DFT results

Crystal & Space group & Case & Functional & Remark & Result & experimental value \\
\hline
orthorhombic SrAg$_2$ZrSe$_4$ & Cmm2, orthorhombic & - & AM05 & - & m$_e$* 0.39 m_0 & - \\
rhombohedral BaLa$_2$TiO$_6$ & R32, rhombohedral & P = 4 GPa & DFT-LDA & - & V/N 16 Å³ per atom & - \\
rutile germanium dioxide & - & (001)-plane biaxial strain: +1.6% & PET-OMat-S+D3(BJ) (machine-learned potential) & - & V/N 10 Å³ per atom & unstrained GeO2 (P42/mnm): volume = 9.26 Å³/atom (diffraction) \\
trigonal MgBeO$_2$ & P3m1, trigonal & +1% [1-100] uniaxial strain & HSE06@PBE & - & calculated E$_g$ (direct) 6.276 eV & - \\
trigonal WMoN$_2$ & P3m1, trigonal & (10-10)-plane biaxial strain: -2% & DFT (PBE) & doubtful & avg. Fermi velocity v$_F$ 3.310 10⁵ m/s; strain energy per atom 12.35 meV/atom & - \\
wurtzite ZnSe & P63mc & - & WC & - & V/N 23 Å³ per atom & volume = 22.39 Å³/atom (diffraction) \\
orthorhombic CoNiSn$_2$ & Pmm2, orthorhombic & - & DFT (r2SCAN) & - & calculated energy gap 0.0 eV & - \\
orthorhombic SnGeSi$_2$O$_8$ & Imm2, orthorhombic & - & mBJ & - & directional harmonic mean hole mass ⟨1/m$_h$*⟩⁻¹ 1.587 m_0 & - \\
orthorhombic HfZr$_3$O$_8$ & Pmm2, orthorhombic & (010)-plane biaxial strain: +1% & SevenNet-l3i5 (machine-learned potential) & - & strain energy per atom 1.572 meV/atom; mean in-plane stress (negative in compression) 2.103 GPa & - \\
rutile MgF2 & P42/mnm & - & GW (G0W0@PBE) & - & calculated E$_g$ (direct) 11.38 eV & optical gap = 11.8 eV (single crystal, approximate one-photon absorption edge) \\
monoclinic In$_2$Sc$_3$Al$_3$N$_8$ & Pm, monoclinic & - & DFT-LDA & - & calculated energy gap 1.7 eV & - \\
IrBC & P63mc & - & optB86b-vdW & - & N(E) within ~0.2 eV of E$_F$ 0.436 states/eV per atom & - \\